crystal; symmetry; lab value; theory; volume per atom [Å3/atom]
orthorhombic Mn2CoAuAl4; Pmmm, orthorhombic; -; PBEsol; 13.1
ScTaO4; P21; -; MACE-MPA-0 (machine-learned potential); 11.2
rhombohedral Hg3B2O6; R-3c, rhombohedral; volume = 13.55 Å³/atom (293 K, diffraction); PBE+D3(BJ); 14.2
Sc4AlGa3O12; R3; -; PBEsol; 10.5
trigonal ordered Ga0.5Al0.5Sb; P3m1, trigonal; -; BLYP+D3; 31.0
scheelite-type zirconium germanate; -; volume = 10.41 Å³/atom (diffraction); PBE; 10.8
cubic PdAl2O4 (palladium aluminate); Fd-3m, cubic; -; PET-OMat-S (machine-learned potential); 10.7
monoclinic Ir4Pd; C2/m, monoclinic; -; PBE; 14.6
hexagonal RhCo; P-6m2, hexagonal; -; PET-OMat-S (machine-learned potential); 12.7
orthorhombic TiMo3N2; Imm2, orthorhombic; -; SevenNet-0 (machine-learned potential); 12.4
rhombohedral Co4Ag3Pd; R-3m, rhombohedral; -; EAM (force field); 14.0
tetragonal BaTiSO2; P4/mmm, tetragonal; -; PBEsol; 15.8